ScInAlN₃ (Imm2) (uniaxial strain ε = -0.5% along [100]) was studied in PBE, where its volume equals 11.1 Å³ per atom.

Within r2SCAN, SnSi5C4Ge2 (P3m1) (+1% biaxial strain in the (10-10) plane) is found to have a volume of 14.6 Å³ per atom.

ordered MgGe₀.₅Si₀.₅N₂ (Pc) (under an applied pressure of 10 GPa) was studied in SevenNet-0 (machine-learned potential), where its volume equals 10.8 Å³ per atom.

Within r2SCAN+D3(BJ)-ATM, Mg2CdZn2O5 (Imm2) is found to have a volume of 12.5 Å³ per atom.

Within PBE, ordered Sn₀.₅Si₀.₅O₂ (C2) (uniaxial strain ε = +2% along [100]) is found to have a volume of 19.1 Å³ per atom.

ordered Sn₀.₅Ge₀.₅ (P3m1) was studied in LDA, where its volume equals 22.4 Å³ per atom.

Within rSCAN, Pb₃CdSe₄ (C2/m) ((100) biaxial strain, ε = +1.5%) is found to have a volume of 28.0 Å³ per atom.

Within EAM (force field), ZrAuPb₂ (P4/nmm) (remark: doubtful: it relaxed to a cell whose proportions differ from the given one's by over 8%) is found to have a volume of 26.6 Å³ per atom.

Within PBEsol, Ir₂Si (P6₃/mmc) (under an applied pressure of 10 GPa) is found to have a volume of 13.1 Å³ per atom.

2H-Ag was studied in PET-OMat-S (machine-learned potential), where its volume equals 17.9 Å³ per atom. In the lab, Ag (P63/mmc) shows a volume of 17.81 Å³/atom (diffraction).

Mg₂TiGeO₆ (R3) ((0001) biaxial strain, ε = -2%) was studied in PET-OMAD-S (machine-learned potential), where its volume equals 9.7 Å³ per atom.

Within PET-OMAD-S (machine-learned potential), CuPt-ordered In₀.₅Ga₀.₅As is found to have a volume of 25.5 Å³ per atom.

Nb₂CAs MAX phase ((0001) biaxial strain, ε = +1.2%) was studied in PET-OMat-S (machine-learned potential), where its volume equals 14.8 Å³ per atom.

Within PBEsol, Ba₃In₂O₃Te₃ (Imm2) is found to have a volume of 28.3 Å³ per atom.

Ga₂B₃N₃As₂ (Cm) (under an applied pressure of 6 GPa) was studied in MACE-MPA-0 (machine-learned potential), where its volume equals 10.8 Å³ per atom.

Within PET-OMAD-S+D3(BJ) (machine-learned potential), Si₂GeN₄ (P2₁/m) (uniaxial strain ε = +1% along [010]) is found to have a volume of 11.0 Å³ per atom.

Within PBE+D3(BJ), ordered GaTe₀.₂₅Se₀.₂₅S₀.₅ (P3m1) ((0001) biaxial strain, ε = +1.6%) is found to have a volume of 24.8 Å³ per atom.

GeSbCl (P3m1) was studied in PBEsol, where its volume equals 25.7 Å³ per atom.

AuIn2 (Fm-3m) was studied in PBE, where its volume equals 24.7 Å³ per atom. In the lab, AuIn2 (Fm-3m) shows a volume of 22.91 Å³/atom (diffraction).

Within PBE+U, BaCoP₂O₇ (P1̄) is found to have a volume of 13.7 Å³ per atom. Experimentally, it has a volume of 12.73 Å³/atom (diffraction).

LN-type ZnSnO₃ (uniaxial strain ε = -2% along [112̄0]) was studied in PBEsol, where its volume equals 11.2 Å³ per atom.

Within PBE, NbMnP (Pnma) (-2% uniaxial strain along [010]) is found to have a volume of 13.1 Å³ per atom.

TaAs (I4₁md) was studied in PBE, where its volume equals 17.6 Å³ per atom.

Within PBEsol, Ta₃W₂Pt₅ (P4/mmm) is found to have a volume of 15.6 Å³ per atom.